When V4Fe3CoPt2Ni6 in C2 is calculated with MACE-MPA-0 (machine-learned potential), the volume is 12.2 Å³ per atom.

When Li4Y3LuPt4Ge4 in P-43m is calculated with PET-OMAD-S (machine-learned potential), the volume is 16.8 Å³ per atom.

In experiments on LaPd5 (P6/mmm), the volume is 17.97 Å³/atom (diffraction). We ran GGA-PBEsol on LaPd5 in Cmmm and found that its volume is 17.9 Å³ per atom.

When Sn2Ge6Se6TeS in Imm2 is calculated with HSE, the volume is 24.3 Å³ per atom.